1. orthorhombic titanium(IV) oxide (space group Pnma): Buckingham (force field) (remark: doubtful: it relaxed to a cell whose proportions differ from the given one's by over 8%) V/N 17 A^3/atom; vs observed: TiO2 (P42/mnm): volume 10.41 Å³/atom (diffraction)
2. metallic silver: PBE V/N 18 A^3/atom; vs observed: volume 16.87 Å³/atom (diffraction)
3. β-tritin tetranitride, -0.75% uniaxial deformation along [0001]: PBE V/N 17 A^3/atom
4. tetragonal ordered Sc0.5In0.25Al0.25N (space group P4/mmm): PBEsol V/N 11 A^3/atom
5. rhombohedral GeHfO6Zn2 (space group R3): MACE-MPA-0 (machine-learned potential) V/N 11 A^3/atom
6. trigonal Al7Co4Cu3 (space group P3m1), +0.8% uniaxial deformation along [11-20]: PBE V/N 13 A^3/atom
7. tetragonal ordered Hf0.25Zr0.5Ti0.25O2 (space group I-4): PBEsol V/N 11 A^3/atom
8. nickel: PBE V/N 11 A^3/atom; vs observed: volume 10.94 Å³/atom (diffraction)
9. cubic CHf4N3 (space group Pm-3m), +1% (001) biaxial strain: PBEsol V/N 12 A^3/atom
10. orthorhombic ClCuGaP (space group I212121), -1% (100) biaxial strain: PET-OMAD-S+D3(BJ) (machine-learned potential) V/N 19 A^3/atom
11. orthorhombic ordered PtGe0.5Si0.5 (space group Pmc21), -1.5% uniaxial deformation along [010]: PBEsol V/N 16 A^3/atom
12. NiAs-type NbS (space group P63/mmc): MS2 V/N 15 A^3/atom; vs observed: volume 15.42 Å³/atom (diffraction)
13. cubic disilver oxide (space group Pn-3m): rSCAN V/N 18 A^3/atom; vs observed: volume 17.98 Å³/atom (diffraction)
14. tetragonal ordered Cs0.5Rb0.5CaI3 (space group P4/mmm): PBEsol V/N 45 A^3/atom
15. n = 2 Ruddlesden–Popper O7Sr3Ti2: r²SCAN V/N 13 A^3/atom; vs observed: volume 12.92 Å³/atom (diffraction)
16. chalcopyrite zinc tin diarsenide (space group I-42d): PBEsol V/N 25 A^3/atom; vs observed: volume 25.04 Å³/atom (diffraction)
17. InGa5PSb5 (space group Pmm2): PET-OMat-S (machine-learned potential) V/N 29 A^3/atom
18. tetragonal O2SnZn (space group P4mm): rev-vdW-DF2 V/N 17 A^3/atom
19. orthorhombic ordered Ge0.25Si0.75O2 (space group Cmmm): LDA V/N 8 A^3/atom
20. 3R-MoSSe (space group R3m), +1% uniaxial strain along [11-20]: GFN1-xTB (tight binding) V/N 19 A^3/atom
21. orthorhombic ordered Mg0.5Zn0.5O (space group Pmc21), +1% uniaxial deformation along [100]: PET-MAD-S 1.6 (machine-learned potential) V/N 12 A^3/atom
22. trigonal C6Ta5Zr (space group P-3m1): PBE V/N 11 A^3/atom
23. orthorhombic ordered Zr0.5Ti0.5Si (space group Pmn21): PBE V/N 16 A^3/atom
24. cubic ordered Rb0.5K0.5CaF3 (space group Fm-3m): WC V/N 17 A^3/atom
25. rhombohedral ordered InP0.875As0.125 (space group R3): GFN1-xTB (tight binding) V/N 24 A^3/atom
26. trigonal BrCl2K3 (space group P-3m1), -1% (0001) biaxial strain: CHGNet 0.3.0 (machine-learned potential) V/N 30 A^3/atom
27. hexagonal Ge3Ni6Si3Ta (space group P-6m2): PET-OMat-S (machine-learned potential) V/N 13 A^3/atom
28. L11 PtCu (space group R-3m), +0.5% biaxial strain in the (0001) plane: PBEsol V/N 14 A^3/atom
29. MgZn3Te4 (space group Pmm2): MACE-MPA-0 (machine-learned potential) V/N 31 A^3/atom
30. monoclinic ordered Cd0.25Zn0.75Se0.5Te0.5 (space group Pm), -2.4% (001) biaxial strain: PBEsol V/N 26 A^3/atom
31. LiNiGaF6 (space group P-31c): PBE+U V/N 11 A^3/atom
32. tetragonal dimagnesium titanate, -4.5% (001) biaxial strain: rigid-ion Morse (force field) V/N 11 A^3/atom